First-principles data

BiCdIO2 (Cmcm, no. 63) by r2SCAN+D4 → ρ_calc 7.66 g/cm3
ClSbTe (P3m1, no. 156) by r2SCAN+rVV10 with independent particles and r2SCAN+rVV10's gap → high-frequency dielectric constant ε∞ in the independent-particle approximation 11.04, difference in optical absorption threshold between polarizations 0.30 eV
KTl4 (I4/mmm) by DFT-r2SCAN → hyperbolic bandwidth 0.00 eV, C*ab 16, CIE L* 76, a* (redness/greenness) 15, b* -3, plasma energy (minimum over polarisation directions) 2.23 eV
AlPd2Y (P6_3/mmc, no. 194) by phonons alone in r2SCAN, at 300 K → electron MFP at 300 K from r²SCAN 7.9 nm
F2O4Pb2S (C2/c, no. 15) by DFT-r2SCAN → magnetic moment per atom 0.00 μB/atom
Ba2LaTaO6 (R-3) by a calculation of effective masses (r2SCAN on HSE06's structure, without spin-orbit coupling) → minimum eigenvalue of the hole effective-mass tensor 2.61 m₀, hole effective mass in the heaviest direction 3.79 m₀, splitting between the top two valence bands at the VBM 0.21 eV, closest approach in energy of the next band to the lowest conduction band in the vicinity of the CBM 0.09 eV, minimum splitting between the top two valence bands near the VBM 0.01 eV
Sc2AlSi2 (P4/mbm) by r2SCAN, for the best-conducting or the mean polarisation → first plasmon energy Ep (best-conducting or mean polarisation) 16.47 eV
CuRbSe4Y2 (Cmcm, no. 63) by r2SCAN+rVV10 → hole effective mass in the heaviest direction 2.43 m₀, splitting between the top two valence bands at the VBM 0.16 eV, closest approach in energy of the next band to the lowest conduction band in the vicinity of the CBM 0.00 eV, minimum splitting between the top two valence bands near the VBM 0.09 eV, max(⟨me*⟩, ⟨mh*⟩) 0.73 m₀, contrast between electron and hole directions 4.4
YZn5 (P6/mmm) by r2SCAN+rVV10 → magnetic moment per atom 0.00 μB/atom
Cd(NO3)Cl (Pc) by at 0 K, r2SCAN+rVV10 → largest clamped electro-optic coefficient 4.65 pm/V, largest n³r at constant strain 23.5 pm/V, maximum clamped electro-optic figure of merit n³r/ε (ε along the field) 2.88 pm/V
Al4CO4 (Cmc2_1, no. 36) by r2SCAN, Reuss's bound at 300 K → r2SCAN Reuss-averaged bulk modulus at 300 K 131.8 GPa
Os3ReYb2 (P6_3/mmc, no. 194) by DFT-r2SCAN → heat of formation -0.21 eV per atom
cubic perovskite Cl3CsMg by DFT-r2SCAN → absorption length at 30.4 nm (TDDFT) 179.1 nm, absorption length at 58.4 nm (TDDFT) 9.1 nm, R(30.4 nm) from TDDFT 0.39 %, R(58.4 nm) from TDDFT 14.1 %, α⁻¹(30.4 nm)/α⁻¹(58.4 nm) 19.6
BaAg2S2 (I41/amd) by DFT-r2SCAN → hole effective mass in the heaviest direction 3.02 m₀, splitting between the top two valence bands at the VBM 0.00 eV, closest approach in energy of the next band to the lowest conduction band in the vicinity of the CBM 0.00 eV, minimum splitting between the top two valence bands near the VBM 0.00 eV
AlGaPt (F-43m, no. 216) by DFT-PBE → ρ_calc 9.11 g/cm3, E_compound − E_competing phases 13 meV/atom, cohesive energy Ec 4.60 eV per atom, total DOS at the Fermi energy 0.39 per eV per atom
HNbTe2 (R3m, no. 160) by DFT-HSE06 → theoretical minimum vertical gap between the valence and conduction bands 2.06 eV, theoretical SOC-corrected band gap 1.45 eV
AlO6SrTc (P312, no. 149) by DFT-r2SCAN → heat of formation -2.36 eV per atom
Rb2Sn2O3 (R-3m) by r2SCAN's bands with HSE06's correction to the gap (with spin-orbit coupling) → theoretical SOC-corrected band gap 1.70 eV
ordered In0.25Ga0.75Se (R3m, no. 160) by r2SCAN+rVV10 → hole effective mass in the heaviest direction 1.57 m₀, splitting between the top two valence bands at the VBM 1.26 eV, closest approach in energy of the next band to the lowest conduction band in the vicinity of the CBM 0.25 eV, minimum splitting between the top two valence bands near the VBM 1.16 eV, max(⟨me*⟩, ⟨mh*⟩) 0.35 m₀
BaMg4P (Cmcm) by DFT-r2SCAN → heat of formation -0.40 eV per atom
BiLiS2 (P-3m1, no. 164) by G0W0@r2SCAN (with r2SCAN's spin-orbit coupling added) → theoretical direct bandgap Eg,dir (G0W0 with SOC) 1.40 eV, smallest vertical gap minus band gap by single-shot GW including spin-orbit effects 0.00 eV
B2In2Mg3 (P-6m2, no. 187) by DFT-r2SCAN → theoretical band gap Eg 0.00 eV
BCuSc3 (R-3c, no. 167) by DFT-PBE → ρ_calc 3.63 g/cm3, E_compound − E_competing phases 272 meV/atom, cohesive energy Ec 4.53 eV per atom, total DOS at the Fermi energy 1.54 per eV per atom
TiGe2OF6 (C2) by DFT-HSE06 → theoretical band gap Eg 4.84 eV
CsRbBr5Cl (Pmn21) by r2SCAN+rVV10 → V/N 34.8 A^3/atom
DyB3O6 (C2) by DFT-r2SCAN (remark: without LO-TO splitting) → highest-frequency Γ mode without LO–TO splitting 1493 cm^-1
KNaSO4 (P3m1) by DFT-r2SCAN → heat of formation -2.00 eV per atom
BaI6Tl4 (C2/m, no. 12) by r2SCAN+rVV10 → magnetic moment per atom 0.00 μB/atom
B3Ca4O10Y (Cm, no. 8) by DD-r2SCANH with spin-orbit coupling → theoretical band gap Eg 8.03 eV
Ba2BiO6Y (R-3, no. 148) by DFT-PBEsol → V/N 15.6 A^3/atom [observed: Ba2BiO6Y (Fm-3m): volume = 15.73 Å³/atom (diffraction)]
HfZn3 (Pm-3m, no. 221) by r2SCAN+rVV10 → Vzz(Zn) 4.86 10²¹ V/m², Zn quadrupolar asymmetry parameter ηQ 0.00, frequency of the uppermost NQR line of zinc-67 4.30 MHz, CQ(⁶⁷Zn) 14.34 MHz
BiGeSBr3 (P3m1) by DFT-HSE06 → theoretical band gap Eg 2.39 eV